DFT results

1. ZnCd₄SeTe₄ (I4̄m2, no. 119), -2.25% biaxial strain in the (001) plane: PBEsol strain energy per atom 4.726 meV per atom, ⟨σ∥⟩ (tension positive) -1.084 GPa
2. Ti₂Zr₃TaN₆ (P3̄m1, no. 164): HSE06 calculated band gap Eg 0.0 eV
3. ilmenite-type TiNiO₃: HSE06 (remark: not the ground state) lattice parameter a 5.023 Å, c-axis length 13.79 Å, ρ 5.113 g/cm^3, average nearest-neighbor distance ⟨dNN⟩ 1.896 Å, minimum distance from Ni to its nearest neighbors 2.051 Å, distance from nickel to the furthest atom in its first coordination sphere 2.104 Å; vs experiment: a = 5.03, c = 13.784 Å (295 K, powder X-ray diffraction), density 5.097 g/cm³
4. SnV₃O₈ (Immm, no. 71): PBEsol ΔHf -2.2 eV atom⁻¹
5. chalcopyrite InAgSe₂, -4.5% uniaxial strain along [110]: r2SCAN strain energy per atom 7.192 meV per atom, uniaxial stress (tension positive) -1.776 GPa
6. Ga₂Te₃ (I4₁md, no. 109): r2SCAN atomic volume 36 Å³ per atom
7. Sn₃NO₄F₃ (R3, no. 146), at 2.5 GPa: PET-OMAD-S (machine-learned potential) (remark: without LO-TO splitting) highest phonon wavenumber at q = 0 (without LO–TO splitting) 1319 cm^-1
8. AlSiCN (P3m1, no. 156), +3% biaxial strain in the (11-20) plane: r2SCAN atomic volume 11 Å³ per atom
9. La₂Br₄ICl (Amm2, no. 38): PBEsol min. optical phonon freq. at Γ (imag. as negative) 49.25 cm^-1, one-third of the trace of the high-frequency dielectric tensor 4.418, direction-averaged n(0) 2.102
10. MgBaC₄ (Cmmm, no. 65): r2SCAN (remark: without LO-TO splitting) highest phonon wavenumber at q = 0 (without LO–TO splitting) 1937 cm^-1
11. ZrHf₂Te₃S₂Se (Cm, no. 8): LDA (remark: doubtful: it includes the strain energy of another functional's geometry) mixing energy relative to Hf₂ZrS₅Se and Hf₂ZrTe₅Se in the Cm structure 8.440 meV per atom
12. Al₂GaIn₂Sb₅ (I4̄m2, no. 119): TPSSh calculated Eg^dir 0.914 eV
13. Ge₄SSe₂Te (R3m, no. 160): LDA (remark: doubtful: it includes the strain energy of another functional's geometry) ΔHf -0.2 eV atom⁻¹
14. Ni5Sb (Cmmm): PBEsol atomic volume 12 Å³ per atom
15. CsCdAs (P4/nmm): HSE06 calculated Eg^dir 0.889 eV, harmonic mean of the directional hole effective masses 0.436 m₀
16. GeS (P3m1, no. 156), +2% biaxial strain in the (0001) plane: rev-vdW-DF2 calculated band gap Eg 0.2 eV; vs experiment: unstrained GeS (Pnma): band gap 1.8 eV (300 K)
17. Mg2Cd2HgTe5 (R3m), at 1.5 GPa: LDA calculated Eg^dir 0.603 eV
18. Nb3TeSe8 (C2/m): HSE06+D3(BJ) electronic density of states near the Fermi level (within about 0.4 eV) 0.341 states/eV per atom
19. Al₂Ga₂As₃Sb (Fmm2, no. 42): LDA harmonic mean of the directional hole effective masses 0.148 m₀
20. AlAgNiZr (P3̄m1, no. 164): PET-OMat-S (machine-learned potential) C44 50.41 GPa, Voigt-Reuss-Hill Poisson ratio ν_VRH 0.322, aggregate compressional wave velocity VP 5.153 km/s, speed of sound (shear waves, polycrystal) 2.643 km/s, ΘD (elastic) 344.3 K
21. MoNi3Zn2 (P4/mmm): HSE06 calculated band gap Eg 0.0 eV
22. PbSWO₆ (P3, no. 143): PBEsol ΔHf -1.6 eV atom⁻¹
23. FeRu3Al4 (P4/mmm): SCAN electronic density of states near the Fermi level (within about 0.2 eV) 0.541 states/eV per atom, spin polarization around the Fermi energy -8.44 %, largest on-site spin moment 2.287 μB
24. PbCdSSe (R3m, no. 160): LDA min. optical phonon freq. at Γ (imag. as negative) -26.90 cm^-1
25. Al₆CuAg₃ (P3̄m1, no. 164): SevenNet-l3i5 (machine-learned potential) bulk modulus K 89 GPa
26. V₂InLuO₈ (I4̄m2, no. 119): r2SCAN+D3(BJ)-ATM ΔHf -2.7 eV atom⁻¹
27. Ga₂MgGeN₄ (I4̄2m, no. 121): HSE06 calculated band gap Eg 3.4 eV
28. SrS₃ (Aea2, no. 41): SOGGA min. optical phonon freq. at Γ (imag. as negative) 44.33 cm^-1
29. RbClF₆ (R3̄m, no. 166): r2SCAN0 calculated Eg^dir 5.441 eV
30. AlBN₂ (Pm, no. 6): HSE06 calculated Eg^dir 4.489 eV
31. CdSnO3 (P21/m): r2SCAN minimum distance from O to its nearest neighbors 2.004 Å, distance from oxygen to the furthest atom in its first coordination sphere 2.270 Å
32. Ti₂S₃Se (C2/m, no. 12), on the lattice of Zr2S3Se: HSE06+D3(BJ) calculated Eg^dir 0.934 eV